DFT results

Within LDA, CaTiO$_3$ in Imma, orthorhombic (remark: doubtful: it includes the strain energy of another functional's geometry) is found to have a formation energy of -3.51 eV/atom. Measurements on CaTiO3 (Pnma) find a formation enthalpy of -1660.6 kJ/mol (298 K).
Within PBEsol, ferroelectric LiNbO$_3$ in R3c, rhombohedral is found to have a formation energy of -2.65 eV/atom. Experimentally, it has a formation enthalpy of -1342 kJ/mol, or -2.782 eV/atom (rhombohedral, powder, 298 K, oxide melt solution calorimetry with thermochemical cycle).
Within r2SCAN, Cs4SnWCl12 in P4/mmm (remark: doubtful: it includes the strain energy of another functional's geometry) is found to have a formation energy of -1.68 eV/atom.
Within r2SCAN+rVV10, Si$_4$C$_3$Ge in P3m1, trigonal (remark: doubtful: it includes the strain energy of another functional's geometry) is found to have a formation energy of 0.02 eV/atom.
PbSn4Se5 in I4/mmm was studied in SevenNet-l3i5 (machine-learned potential), where its formation energy equals -0.46 eV/atom.
zinc-blende TiSb was studied in PET-OMAD-S (machine-learned potential), where its formation energy equals 0.32 eV/atom. In the lab, TiSb (P63/mmc) shows a formation enthalpy of -0.656 eV per atom (give or take 0.025, at 298 K, by direct synthesis calorimetry).
Within PBEsol, Cr$_3$Co$_3$Ir$_2$ in P$\bar{6}$m2, hexagonal (remark: doubtful: it includes the strain energy of another functional's geometry) is found to have a formation energy of -0.08 eV/atom.
MgTiO$_3$ in C2/m, monoclinic was studied in LDA, where its formation energy equals -3.26 eV/atom. When MgTiO3 (R-3) is measured, the formation enthalpy is -1570 kJ/mol (298 K, Kubaschewski's thermochemical tables).
Pb$_2$RuTiO$_6$ in I4/m, tetragonal was studied in PBEsol, where its formation energy equals -1.74 eV/atom.
Within PET-MAD-S 1.6 (machine-learned potential), In$_2$Ga$_3$SbAs$_4$ in R3m, rhombohedral is found to have a formation energy of -0.32 eV/atom.
Within PBEsol, BaAgAs in P6$_3$/mmc, hexagonal is found to have a formation energy of -0.79 eV/atom.
Within SevenNet-l3i5 (machine-learned potential), a freestanding sheet of InGaTe$_2$ is found to have a formation energy of -0.33 eV/atom.
Within PBEsol, Ag$_2$TaNbO$_6$ in R$\bar{3}$, rhombohedral is found to have a formation energy of -1.96 eV/atom.
IrCo$_2$Ag in P3m1, trigonal was studied in LDA (remark: doubtful: it includes the strain energy of another functional's geometry), where its formation energy equals 0.29 eV/atom.
Within PBEsol, Hf$_3$VC$_2$N$_2$ in P3m1, trigonal is found to have a formation energy of -0.77 eV/atom.
HfNb3O8 in Cmmm was studied in PBE, where its formation energy equals -2.72 eV/atom.